[rev-vdW-DF2+U] CaSb2TiO6 (R3): V/N = 14.7 Å³/atom
[PBEsol] WAu2 (Immm): lowest optical-branch frequency at the BZ center (negative for an imaginary mode) = 75.99 cm-1
[HSE06] Y2Ir2In (Immm): elastic Debye temperature θD = 238.9 K
[WC] TiAl7 (P2/m) (remark: doubtful): electronic DOS in a window of about ±0.2 eV centered on the Fermi energy = 0.513 states/eV per atom
[PBEsol] CsCl-type RuAl, uniaxial strain ε = -3.6% along [001]: electrical resistivity at 300 K = 6.3 uOhm cm [measured: unstrained RuAl (Pm-3m): resistivity 14.3 μΩ cm (polycrystal, 300 K, van der Pauw)]
[MACE-MPA-0 (machine-learned potential)] Mg3HgO4 (Pmm2): lowest optical-branch frequency at the BZ center (negative for an imaginary mode) = 29.24 cm-1
[PBEsol] Mg2HgZnTe2Se2 (Pmm2): V/N = 28.9 Å³/atom
[HSE12] columbite-type SnO2, (001) plane strained biaxially by +2.4%, remaining dimensions unchanged: theoretical band gap = 3.14 eV [measured: SnO2 (Pbcn): band gap 3.74 eV (film, optical transmission)]
[HSE06] ScRuRhGa (F-43m): lowest optical-branch frequency at the BZ center (negative for an imaginary mode) = 184.8 cm-1
[PBEsol] NaLiZnSe2 (P3m1): bulk modulus B0 = 36 GPa
[r²SCAN] La2NiInC (P4/mmm): electronic DOS in a window of about ±0.2 eV centered on the Fermi energy = 0.862 states/eV per atom, intraband plasma frequency ωp (isotropic average) = 3.516 eV, free-carrier plasma energy in the ab plane = 3.160 eV, bare c-axis plasma frequency ωp,c = 4.136 eV, orientationally averaged ρλ figure of merit = 17.66 10⁻¹⁶ Ω m², ρλ figure of merit for basal-plane transport = 22.37 10⁻¹⁶ Ω m²
[vdW-DF] monoclinic In2Ge2O7: theoretical band gap = 1.27 eV [measured: band gap 4.43 eV]